First-principles data

formula; symmetry; case; method; remark; result; measured
chalcopyrite silver indium telluride; -; on the r2SCAN+rVV10 structure; HSE; -; computed bandgap 0.97 eV; band gap 0.95 eV (photoconductivity)
monoclinic manganese tetraboride; P2_1/c; -; HSE06+D3; in its own antiferromagnetic order; net magnetization 0.00 μB/atom; -
CsErZnSe3; Cmcm; on the r2SCAN+rVV10 structure; an optimally tuned hybrid; 4f levels left out; computed direct band gap 3.89 eV; optical gap 2.56 eV (for the face normal to the 10.9 Å axis, at an unstated temperature, by optical absorption, on a single crystal)
alpha-sodium tetraborate; P-1; -; revTPSS; -; mean atomic volume 11.7 Å³/atom; volume 11.34 Å³/atom (298 K, diffraction)